DFT (PBE) run on Pt (Fm-3m) finished: single-crystal elastic constant C44 = 64.00 GPa, ν_H = 0.397, longitudinal wave velocity of the polycrystalline aggregate = 3.953 km/s, transverse elastic wave velocity in the polycrystal = 1.637 km/s, θ_D from the mean sound velocity = 220.5 K [experiment: C44 = 76.5 GPa (fcc), Poisson's ratio = 0.38 (293 K), longitudinal speed of sound = 3.96 km/s (polycrystal, 293 K), transverse speed of sound = 1.76 km/s (polycrystal), Debye temperature = 240 K (calorimetric, low-temperature limit)]
PET-MAD-S 1.6 (machine-learned potential) run on Ba2InVO6 (P4/mmm) finished: single-crystal elastic constant C44 = 84.96 GPa, ν_H = 0.241, longitudinal wave velocity of the polycrystalline aggregate = 6.333 km/s, transverse elastic wave velocity in the polycrystal = 3.699 km/s, θ_D from the mean sound velocity = 511.7 K
MACE-MPA-0 (machine-learned potential) run on LaCo2GeSi (I4mm, tetragonal) finished: single-crystal elastic constant C44 = 78.37 GPa
DFT (PBE) run on Hf-Cu compound HfCu (Pm-3m, cubic) finished: single-crystal elastic constant C44 = 42.56 GPa, ν_H = 0.409, longitudinal wave velocity of the polycrystalline aggregate = 3.705 km/s, transverse elastic wave velocity in the polycrystal = 1.455 km/s, θ_D from the mean sound velocity = 191.1 K
DFT (PBE) run on NaCl-type yttrium bismuthide finished: single-crystal elastic constant C44 = 19.73 GPa, ν_H = 0.261, longitudinal wave velocity of the polycrystalline aggregate = 3.508 km/s, transverse elastic wave velocity in the polycrystal = 1.995 km/s, θ_D from the mean sound velocity = 207.6 K
PET-OMat-S (machine-learned potential) run on hafnium tungsten nitride (HfWN2) (P3m1, trigonal) finished: single-crystal elastic constant C44 = 13.48 GPa, ν_H = 0.441, longitudinal wave velocity of the polycrystalline aggregate = 4.449 km/s, transverse elastic wave velocity in the polycrystal = 1.446 km/s, θ_D from the mean sound velocity = 205.9 K
MACE-MPA-0 (machine-learned potential) run on magnesium indium hafnium oxide (MgIn2HfO6) (P-3m1, trigonal) finished: single-crystal elastic constant C44 = 46.21 GPa, ν_H = 0.369, longitudinal wave velocity of the polycrystalline aggregate = 5.533 km/s, transverse elastic wave velocity in the polycrystal = 2.520 km/s, θ_D from the mean sound velocity = 359.7 K
Stillinger-Weber (force field) run on Zn2SeTe (P3m1, trigonal) finished: single-crystal elastic constant C44 = 28.30 GPa, ν_H = 0.316, longitudinal wave velocity of the polycrystalline aggregate = 4.718 km/s, transverse elastic wave velocity in the polycrystal = 2.446 km/s, θ_D from the mean sound velocity = 276.4 K
SevenNet-l3i5 (machine-learned potential) run on Co-Ag-Cu compound Co4AgCu3 (I4/mmm, tetragonal) finished: single-crystal elastic constant C44 = 97.05 GPa, ν_H = 0.357
MACE-MPA-0 (machine-learned potential) run on indium scandium aluminum nitride (InSc2AlN4) (P-4m2, tetragonal) finished: single-crystal elastic constant C44 = 56.69 GPa, ν_H = 0.348, longitudinal wave velocity of the polycrystalline aggregate = 6.790 km/s, transverse elastic wave velocity in the polycrystal = 3.279 km/s, θ_D from the mean sound velocity = 457.5 K
SevenNet-0 (machine-learned potential) run on Mg4Zn4S5Se3 (R3m, rhombohedral) finished: single-crystal elastic constant C44 = 19.39 GPa, ν_H = 0.324, longitudinal wave velocity of the polycrystalline aggregate = 5.045 km/s, transverse elastic wave velocity in the polycrystal = 2.575 km/s, θ_D from the mean sound velocity = 302.2 K
PET-OMat-S (machine-learned potential) run on scandium yttrium nitride (ScYN2) (P4/mmm, tetragonal) finished: single-crystal elastic constant C44 = 135.2 GPa
PET-OMat-S (machine-learned potential) run on lanthanum scandium aluminum nitride (LaScAl2N4) (R-3m, rhombohedral) finished: single-crystal elastic constant C44 = 77.54 GPa
rigid-ion Morse (force field) run on calcium zinc oxide (Ca4ZnO5) (I4/m, tetragonal) finished: single-crystal elastic constant C44 = 51.55 GPa, ν_H = 0.264, longitudinal wave velocity of the polycrystalline aggregate = 7.403 km/s, transverse elastic wave velocity in the polycrystal = 4.193 km/s, θ_D from the mean sound velocity = 593.7 K
PET-OMAD-S (machine-learned potential) run on bismuth nickelate (R3c, rhombohedral) finished: single-crystal elastic constant C44 = 50.69 GPa, ν_H = 0.345, longitudinal wave velocity of the polycrystalline aggregate = 4.662 km/s, transverse elastic wave velocity in the polycrystal = 2.269 km/s, θ_D from the mean sound velocity = 340.2 K
MACE-MPA-0 (machine-learned potential) run on Ga2CO (P-6m2) finished: single-crystal elastic constant C44 = 80.93 GPa, ν_H = 0.352, longitudinal wave velocity of the polycrystalline aggregate = 6.451 km/s, transverse elastic wave velocity in the polycrystal = 3.081 km/s, θ_D from the mean sound velocity = 446.8 K
r2SCAN meta-GGA run on β′-AgZn (Pm-3m, cubic) finished: single-crystal elastic constant C44 = 62.28 GPa, ν_H = 0.386 [experiment: C44 = 54.8 GPa (ultrasonic pulse-echo data of Matsuo 1980)]
SevenNet-0 (machine-learned potential) run on Mn-Fe-Pt compound MnFePt (P3m1, trigonal) finished: single-crystal elastic constant C44 = 53.61 GPa, ν_H = 0.346, longitudinal wave velocity of the polycrystalline aggregate = 5.224 km/s, transverse elastic wave velocity in the polycrystal = 2.534 km/s, θ_D from the mean sound velocity = 364.0 K
rigid-ion Morse (force field) run on Mg4Sn2SiGeO12 (R3, rhombohedral) finished: single-crystal elastic constant C44 = 97.76 GPa, ν_H = 0.291, longitudinal wave velocity of the polycrystalline aggregate = 8.152 km/s, transverse elastic wave velocity in the polycrystal = 4.427 km/s, θ_D from the mean sound velocity = 677.7 K
PET-OMat-S (machine-learned potential) run on Ti2TaC2N (I4mm, tetragonal) finished: single-crystal elastic constant C44 = 150.6 GPa
PET-OMAD-S (machine-learned potential) run on zirconium niobium molybdenum nitride (ZrNb2Mo3N6) (P3m1, trigonal) finished: single-crystal elastic constant C44 = 210.0 GPa, ν_H = 0.258, longitudinal wave velocity of the polycrystalline aggregate = 7.904 km/s, transverse elastic wave velocity in the polycrystal = 4.517 km/s, θ_D from the mean sound velocity = 684.2 K
MACE-MPA-0 (machine-learned potential) run on Ga6NP2As3 (P3m1, trigonal) finished: single-crystal elastic constant C44 = 30.19 GPa, ν_H = 0.324, Vickers hardness H_V from an empirical formula = 4.434 GPa, longitudinal wave velocity of the polycrystalline aggregate = 4.848 km/s, transverse elastic wave velocity in the polycrystal = 2.473 km/s, θ_D from the mean sound velocity = 300.3 K
PBE+D3(BJ) run on In4Te2SeS (P3m1, trigonal) finished: single-crystal elastic constant C44 = 10.75 GPa, ν_H = 0.285
PET-OMat-S (machine-learned potential) run on Cs2MnCoI6 (P-3m1) finished: single-crystal elastic constant C44 = 1.00 GPa, ν_H = 0.348
GFN1-xTB (tight binding) run on In3Al2NP4 (R3m, rhombohedral) finished: single-crystal elastic constant C44 = 22.43 GPa, ν_H = 0.325, Vickers hardness H_V from an empirical formula = 4.019 GPa, longitudinal wave velocity of the polycrystalline aggregate = 5.085 km/s, transverse elastic wave velocity in the polycrystal = 2.589 km/s, θ_D from the mean sound velocity = 306.3 K
DFT (PBE) run on Mn (Fm-3m) finished: single-crystal elastic constant C44 = 178.2 GPa
MACE-MPA-0 (machine-learned potential) run on Pt-Zn-In compound Pt6ZnIn (P4/mmm, tetragonal) finished: single-crystal elastic constant C44 = 80.44 GPa
MACE-MPA-0 (machine-learned potential) run on Sb2AlNP2 (P3m1) (remark: doubtful: it relaxed to a cell whose proportions differ from the given one's by over 8%) finished: single-crystal elastic constant C44 = 9.78 GPa
PET-OMAD-S+D3(BJ) (machine-learned potential) run on SnSi4C5 (P3m1, trigonal) finished: single-crystal elastic constant C44 = 121.4 GPa, ν_H = 0.201, Vickers hardness H_V from an empirical formula = 22.46 GPa, longitudinal wave velocity of the polycrystalline aggregate = 9.598 km/s, transverse elastic wave velocity in the polycrystal = 5.870 km/s, θ_D from the mean sound velocity = 862.5 K
PBE+U run on zinc-blende magnesium selenide (F-43m, cubic) finished: single-crystal elastic constant C44 = 23.76 GPa, ν_H = 0.339, longitudinal wave velocity of the polycrystalline aggregate = 4.590 km/s, transverse elastic wave velocity in the polycrystal = 2.263 km/s, θ_D from the mean sound velocity = 252.5 K
PET-MAD-S 1.6 (machine-learned potential) run on Au2Ag3Zn3 (P4mm) finished: single-crystal elastic constant C44 = 37.40 GPa
PET-OMAD-S (machine-learned potential) run on Ge3C (P3m1, trigonal) finished: single-crystal elastic constant C44 = 20.24 GPa